Crystal; Space group; Case; Functional; Remark; Work function [eV]; experiment
GeSi6C; R3m; (11-20) surface, 9.2 Å film; r2SCAN+SOC; -; 5.1; -
Hf4SiP; P4/mcc; (101) surface, 4.0 Å film; BLYP; -; 2.9; -
La2NiAgZn; P21/m; (001) surface, 13.8 Å film; hybrid DFT (HSE06); -; 2.9; -
monoclinic VTe2; -; isolated sheet, thickness 1 layer; DFT-LDA; -; 4.9; VTe2 (P-3m1): work function = 4.7 eV (film, 1 layer, (001) face, 300 K, synchrotron photoemission)
(11-20)-oriented Co3Al surface; #187; 7.7-Å-thick slab; MS-PBEl; -; 4.2; -
(100)-oriented WRh2Cu surface; #139; 5.8-Å-thick slab; hybrid DFT (HSE06); -; 4.8; -
(110)-oriented NbNi2Al3 surface; #123; 8.1-Å-thick slab; DFT (PBEsol); -; 4.5; -
(100)-oriented Ca4Sb2N surface; #139; 4.7-Å-thick slab; r2SCAN+SOC; -; 3.9; -
CoNiSi4; Pmmn; (100) surface, 5.6 Å film; DFT (r2SCAN); -; 5.0; -
Ir3Sn4; -; (10-11) film, about 7 Å thick, with Pb for the outermost Sn; hybrid DFT (HSE06); -; 4.0; -
LaPdSn; P-62m; (10-10) surface, 13.1 Å film; DFT (r2SCAN); -; 2.7; -
(100)-oriented FePtNi2 surface; #119; 3.6-Å-thick slab; r2SCAN+rVV10; -; 4.9; -
(110)-oriented Ti2W surface; #139; 11.3-Å-thick slab; DFT (r2SCAN); -; 4.6; -
Ti2Se3; P21/m; (010) surface, 5.3 Å film; DFT (PBEsol); -; 4.8; -
(100)-oriented TiSi surface; #65; 5.4-Å-thick slab; v2-sregTM; -; 4.0; -
(100)-oriented In4GeS3 surface; #59; 13.9-Å-thick slab; DFT (r2SCAN); -; 3.9; -
FeBiO4; I41md; (110) surface, 7.3 Å film; DFT (r2SCAN); -; 6.1; -
VSnSe4; -; sulfur on the selenium site (next to 2 Sn and 1 V) in a sheet, 4.17% S doping; DFT (r2SCAN); doubtful: the cells may differ in a second way, such as a distortion that only some of them made, so their differences needn't come from the stated change; 5.9; -
(10-10)-oriented Sr2Pt3Zn6 surface; #189; 20.0-Å-thick slab; DFT (PBEsol); -; 3.4; -
(010)-oriented Co4PdNi surface; #38; 7.6-Å-thick slab; hybrid DFT (HSE06); -; 4.3; -
Zr2S3Se; -; Cl substituting for S (site 1 of 3) in a sheet, 1 in 18; DFT (PBEsol); doubtful; 5.1; -
(001)-oriented Rh5Ni4 surface; #139; 5.5-Å-thick slab; DFT (r2SCAN); doubtful; 4.8; -
(110)-oriented Ta3W2Mo surface; #123; 6.8-Å-thick slab; DFT (r2SCAN); -; 4.8; -
LaAg2Zn; -; (11-20)-cut slab, ~11 Å thick, indexed on the ordered crystal's axes; BEEF-vdW; -; 3.8; -
Y2ScCu3; P4/mmm; (101) surface, 6.4 Å film; SOGGA; -; 3.4; -
Au5Ag6Ga; -; (001)-cut slab, ~12 Å thick ({110} of the parent tetragonal lattice); BEEF-vdW; -; 4.8; -
(110)-oriented Pt5Cu surface; #123; 7.8-Å-thick slab; r2SCAN+SOC; -; 5.5; -
(101)-oriented Ta4CoSi surface; #124; 3.9-Å-thick slab; DFT (r2SCAN); -; 4.3; -
Hf2NiGeSi; C2/m; (010) surface, 3.9 Å film; DFT (r2SCAN); -; 4.4; -
(101)-oriented Ti2Te surface; #139; 13.0-Å-thick slab; r2SCAN+SOC; -; 2.7; -
(110)-oriented Mg2La3In surface; #123; 13.8-Å-thick slab; r2SCAN+SOC; -; 3.3; -
Sc2TaNbGe2; -; (001)-cut slab, approximately 15 Å thick; PBEsol+SOC; -; 2.7; -